## Cu2HgSnS3Se (Cm), Cl substituting for Se, 1 in 4
HSE06 results
calculated widest gap in the density of states around EF: 0.352 eV
calculated electronic gap between occupied and empty levels: 0.000 eV

## tetragonal CsCuBr3 (cesium tribromocuprate(II)) (I4/mmm), Vac(Cu) (q = 0) (4-fold site), 30-atom simulation cell
HSE06 results
remark: doubtful: the moment doesn't fit the electron count, so bands are partly filled on this k-mesh
calculated widest gap in the density of states around EF: 2.413 eV
calculated electronic gap between occupied and empty levels: 0.000 eV
total magnetic moment per cell: 1.5 Bohr magnetons
largest on-site spin moment: 0.544 Bohr magnetons
experimental value: undoped CsCuBr3 (orthorhombic, face-sharing octahedral dimers, C2221): band gap 1.8 eV (powder, 300 K, diffuse reflectance UV-Vis)

## CsInBr2 (C2/c), neutral In vacancy, 32-atom cell
AM05 results
calculated widest gap in the density of states around EF: 2.052 eV
calculated electronic gap between occupied and empty levels: 0.000 eV

## orthorhombic Cd4HgSSe4 (Imm2), Se(i) (q = 0), 30-atom simulation cell
HISS results
calculated widest gap in the density of states around EF: 1.563 eV
calculated electronic gap between occupied and empty levels: 1.563 eV

## tetragonal strontium titanium trioxide, Mg(Sr), 1 out of 8
vdW-DF3-opt1 results
calculated widest gap in the density of states around EF: 2.164 eV
calculated electronic gap between occupied and empty levels: 2.164 eV
experimental value: undoped SrTiO3 (I4/mcm): band gap 3.2 eV (single crystal, 4.2 K, spectroscopic ellipsometry)

## tetragonal In3AlAs4 (I-42m), Vac(In) (q = 0) (site 1 of 2), 40-atom simulation cell
LDA results
calculated widest gap in the density of states around EF: 0.200 eV
calculated electronic gap between occupied and empty levels: 0.000 eV

## orthorhombic ZrI2Cl (Amm2), F(Cl), dopant: F, 25%
HISS results
remark: doubtful
calculated widest gap in the density of states around EF: 1.070 eV

## tetragonal CsKPdH4 (I-4m2), Vac(H) (q = 0), 56-atom simulation cell
EV93 results
calculated widest gap in the density of states around EF: 1.269 eV
calculated electronic gap between occupied and empty levels: 0.892 eV

## tetragonal Rb5NaO2Te (P4/mmm), Vac(Te) (q = 0), 36-atom simulation cell
HSE06 results
calculated widest gap in the density of states around EF: 0.830 eV
total magnetic moment per cell: 0.000 Bohr magnetons
largest on-site spin moment: 0.000 Bohr magnetons

## Sn2Sb2Se5 (P-3m1), S substituting for Se (next to 3 Sb), 5% S
HSE06 results
calculated widest gap in the density of states around EF: 0.439 eV
calculated electronic gap between occupied and empty levels: 0.439 eV

## trigonal InAl5PAs5 (P3m1), Vac(In) (q = 0), 48-atom simulation cell
LDA results
calculated widest gap in the density of states around EF: 0.691 eV
calculated electronic gap between occupied and empty levels: 0.000 eV

## orthorhombic HfSnGe2O8 (Imm2)
r²SCAN results
calculated widest gap in the density of states around EF: 2.357 eV
calculated electronic gap between occupied and empty levels: 2.357 eV

## tetragonal Pb2CdSSe2 (I4mm), Pb(i) (q = 0), 30-atom simulation cell
HSE06 results
calculated widest gap in the density of states around EF: 0.673 eV
calculated electronic gap between occupied and empty levels: 0.000 eV

## fergusonite lanthanum orthoniobate (C2/c), Sr(La), 1 out of 4
PBEsol results
calculated widest gap in the density of states around EF: 4.170 eV
calculated electronic gap between occupied and empty levels: 0.000 eV
experimental value: LaNbO4 (C2/c): optical gap 4.35 eV (from a fit that allows for excitons, at an unstated temperature, by diffuse reflectance, on a powder)

## NaBiF6 (R-3)
HSE06 results
remark: doubtful
calculated widest gap in the density of states around EF: 5.368 eV

## rhombohedral HgB2SnO6 (R-3), Vac(O) (q = 0), 40-atom simulation cell
HSE06 results
calculated widest gap in the density of states around EF: 2.708 eV
calculated electronic gap between occupied and empty levels: 2.708 eV